Simulation summary

* Ti2W (space group I4/mmm), -3% biaxial strain in the (001) plane: r²SCAN+SOC volume per atom 16.1 Å3/atom
* MgIn₂ZnF₆ (space group Fm-3m, No. 225): HISS+SOC volume per atom 13.9 Å3/atom
* Pt₂Rh (space group P-3m1, No. 164): r²SCAN+SOC volume per atom 14.8 Å3/atom
* WC-type TaC: PET-OMat-S (machine-learned potential) volume per atom 11.6 Å3/atom [experimental value: TaC (Fm-3m): volume 11.04 Å³/atom (diffraction)]
* Ti₂VC₂N (space group C2/m, No. 12): PET-OMAD-S (machine-learned potential) volume per atom 9.3 Å3/atom
* Mg₂CdO₃ (space group P4/nmm, No. 129): PBEsol volume per atom 10.8 Å3/atom
* MgAlSiN₃ (space group P2₁, No. 4): PET-MAD-S 1.6 (machine-learned potential) volume per atom 10.6 Å3/atom
* Pb₂HgS₃ (space group Cmcm, No. 63): PET-MAD-S 1.6 (machine-learned potential) volume per atom 25.3 Å3/atom